We ran MACE-MPA-0 (machine-learned potential) on Sc4VN5 [R-3m] (remark: without LO-TO splitting) and found that its highest zone-center phonon frequency is 635 cm-1.

When Sn6O [P-31m] is calculated with SevenNet-0 (machine-learned potential) (remark: without LO-TO splitting), the highest zone-center phonon frequency is 191 cm-1.

We ran PBE on NbP [I4$_1$md] (uniaxial strain ∥ [001]: +3%) (remark: without LO-TO splitting) and found that its highest zone-center phonon frequency is 373 cm-1. In experiments on unstrained NbP (I41md), the highest zone-centre phonon is 391 cm⁻¹ (single crystal, Raman at room temperature).

When LuGaAl$_2$O$_6$ [R3] is calculated with MACE-MPA-0 (machine-learned potential) (remark: without LO-TO splitting), the highest zone-center phonon frequency is 698 cm-1.

We ran MEAM (force field) on Fe$_7$Ni [P-6m2] (remark: without LO-TO splitting) and found that its highest zone-center phonon frequency is 262 cm-1.

When V2N [P-3m1] (on the lattice of Ta2N) is calculated with PBE (remark: without LO-TO splitting), the highest zone-center phonon frequency is 470 cm-1.

We ran LDA on O1-NiO$_2$ [P-3m1] (remark: without LO-TO splitting) and found that its highest zone-center phonon frequency is 663 cm-1.

We ran MACE-MPA-0 (machine-learned potential) on BaZnCd$_2$O$_4$ [P4/mmm] (remark: without LO-TO splitting) and found that its highest zone-center phonon frequency is 556 cm-1.

We ran PET-OMat-S (machine-learned potential) on Ta$_2$Ti$_3$Si [P6$_3$/mmc] (remark: doubtful: it relaxed to a cell whose proportions differ from the given one's by over 8%; without LO-TO splitting) and found that its highest zone-center phonon frequency is 451 cm-1.

When hexagonal Y2O2S [P-3m1] is calculated with PBE (remark: without LO-TO splitting), the highest zone-center phonon frequency is 451 cm-1.

We ran PBEsol on TlNa$_2$AgO$_2$ [I4mm] (remark: without LO-TO splitting) and found that its highest zone-center phonon frequency is 533 cm-1.

When ordered Cd$_{0.5}$Hg$_{0.5}$Te [P3m1] (+2% (0001) biaxial strain, out-of-plane dimension fixed) is calculated with PET-OMat-S+D3(BJ) (machine-learned potential) (remark: without LO-TO splitting), the highest zone-center phonon frequency is 135 cm-1.

When GaAl$_2$ [P-3m1] ([0001] axis strained by +3%, remaining dimensions unchanged) is calculated with PBE (remark: without LO-TO splitting), the highest zone-center phonon frequency is 230 cm-1.

We ran GFN1-xTB (tight binding) on In$_2$Al$_3$P$_2$As$_3$ [R3m] (at p = 2 GPa) (remark: without LO-TO splitting) and found that its highest zone-center phonon frequency is 441 cm-1.

We ran PET-OMat-S (machine-learned potential) on Mn5FeGe2 [Amm2] (remark: without LO-TO splitting) and found that its highest zone-center phonon frequency is 288 cm-1.

We ran PBEsol on MoNi [P4/mmm] (+1.6% (001) biaxial strain, out-of-plane dimension fixed) (remark: without LO-TO splitting) and found that its highest zone-center phonon frequency is 223 cm-1.

When InLiO [P4/mmm] (+1.5% biaxial strain in the (001) plane, other dimensions held) is calculated with PBE (remark: without LO-TO splitting), the highest zone-center phonon frequency is 353 cm-1.

When TaN [P6$_3$/mmc] is calculated with PBE (remark: without LO-TO splitting), the highest zone-center phonon frequency is 651 cm-1.

When CuAl$_5$ [P-3m1] (uniaxial strain ∥ [0001]: -1.5%) is calculated with PBEsol (remark: without LO-TO splitting), the highest zone-center phonon frequency is 340 cm-1.

When ordered Si$_{0.5}$Ge$_{0.5}$ [P-3m1] (uniaxial strain ∥ [0001]: -1.5%) is calculated with PET-OMat-S (machine-learned potential) (remark: without LO-TO splitting), the highest zone-center phonon frequency is 472 cm-1. Experimentally, Si0.5Ge0.5 (diamond-type random alloy, Fd-3m) has a highest zone-centre phonon of 490 cm⁻¹ (film, 300 K, Raman scattering).

When rhombohedral CsGeI$_3$ is calculated with r2SCAN (remark: without LO-TO splitting), the highest zone-center phonon frequency is 159 cm-1.

When GeSi3 [P3m1] is calculated with GFN1-xTB (tight binding) (remark: without LO-TO splitting), the highest zone-center phonon frequency is 445 cm-1. As measured, Si0.75Ge0.25 (diamond-type random alloy, Fd-3m) has a highest zone-centre phonon of 502 cm⁻¹ (film, 300 K, Raman scattering).

When Zr$_4$Co$_4$BiSb$_3$ [P-43m] is calculated with PBE (remark: without LO-TO splitting), the highest zone-center phonon frequency is 250 cm-1.

When LaNaO$_2$ [R-3m] (at p = 10 GPa) is calculated with PBEsol (remark: without LO-TO splitting), the highest zone-center phonon frequency is 575 cm-1.

We ran PBEsol on Sr$_2$AlNbO$_6$ [P4/mmm] (remark: without LO-TO splitting) and found that its highest zone-center phonon frequency is 765 cm-1.

When Co$_2$Ag$_3$Cu [P2/m] is calculated with EAM (force field) (remark: without LO-TO splitting), the highest zone-center phonon frequency is 229 cm-1.

We ran r2SCAN on WTaSi$_2$ [P-6m2] (remark: without LO-TO splitting) and found that its highest zone-center phonon frequency is 428 cm-1.

We ran PBE on FeAg [P4/mmm] (on the lattice of FePt) (remark: without LO-TO splitting) and found that its highest zone-center phonon frequency is 253 cm-1.

We ran MACE-MPA-0+D3(BJ) (machine-learned potential) on Al2NP [P-6m2] (remark: without LO-TO splitting) and found that its highest zone-center phonon frequency is 699 cm-1.

When GaB$_5$P$_3$As$_3$ [P3m1] is calculated with PET-OMat-S (machine-learned potential) (remark: without LO-TO splitting), the highest zone-center phonon frequency is 750 cm-1.

We ran GFN1-xTB (tight binding) on Mo$_3$SnSe$_8$ [P-6m2] (remark: doubtful: it relaxed to a cell whose proportions differ from the given one's by over 8%; without LO-TO splitting) and found that its highest zone-center phonon frequency is 287 cm-1.

We ran PET-OMAD-S (machine-learned potential) on NbGa$_2$ [P6/mmm] (remark: without LO-TO splitting) and found that its highest zone-center phonon frequency is 223 cm-1.